## SrPdBN [P4/nmm]
r²SCAN results
volume per atom: 14.8 Å³ per atom

## K2MgSiS4 [Fddd]
r²SCAN+rVV10 results
volume per atom: 25.9 Å³ per atom

## CsSc4Se6 [C2/m]
r²SCAN results
volume per atom: 26.4 Å³ per atom

## Mg2Ti3N2 [R-3m]
r²SCAN results
volume per atom: 14.1 Å³ per atom

## LiMgAl3P4 [Pmn2_1]
r²SCAN results
volume per atom: 19.5 Å³ per atom

## MoSi63 [P-43m]
r²SCAN results
volume per atom: 20.3 Å³ per atom

## GeB2O4 [Pna21]
r²SCAN results
volume per atom: 9.5 Å³ per atom

## Pt4In [Cmmm]
r²SCAN results
volume per atom: 16.0 Å³ per atom

## Cu16Cd7ZnSi8Te8S24 [Cm], NM calculation
r²SCANh results
volume per atom: 21.0 Å³ per atom

## GeSi11C12 [Pmc2_1]
r²SCAN+rVV10 results
volume per atom: 10.4 Å³ per atom

## Sr2Ca2Be3(SO4)F12 [P-4]
r²SCAN+rVV10 results
volume per atom: 11.5 Å³ per atom

## Ba2Sc2O5 [Ima2]
PBE0 results
volume per atom: 16.2 Å³ per atom

## Cs2SiAs2 [Ibam]
r²SCAN+rVV10 results
volume per atom: 35.0 Å³ per atom
observed: volume = 35.06 Å³/atom (diffraction)

## Rb2ThO3 [Immm]
r²SCAN+rVV10 results
volume per atom: 19.6 Å³ per atom

## Li2CdSiS4 [Pmn21]
r²SCAN+rVV10 results
volume per atom: 20.3 Å³ per atom

## Mg2SnI6 [P-31m]
r²SCAN+rVV10 results
volume per atom: 36.8 Å³ per atom

## K2PdSe2 [Cmc2_1]
r²SCAN+rVV10 results
volume per atom: 27.3 Å³ per atom

## MgAs [Pbca]
r²SCAN results
volume per atom: 22.5 Å³ per atom

## LaPt3 [Pm-3m]
r²SCAN results
volume per atom: 18.7 Å³ per atom
observed: volume = 16.91 Å³/atom (diffraction)

## Rh2(TeO3)3 [Pnma]
r²SCAN results
volume per atom: 14.2 Å³ per atom

## IrPd2Al2Pb [I4/mmm]
r²SCAN results
volume per atom: 17.6 Å³ per atom

## Mg11ZnP4N4 [P1]
r²SCAN results
volume per atom: 14.3 Å³ per atom

## Hf2BBi [P6_3/mmc]
r²SCAN+rVV10 results
volume per atom: 19.0 Å³ per atom

## Zn2Sn3Ta2O13 [P-1]
r²SCAN results
volume per atom: 11.8 Å³ per atom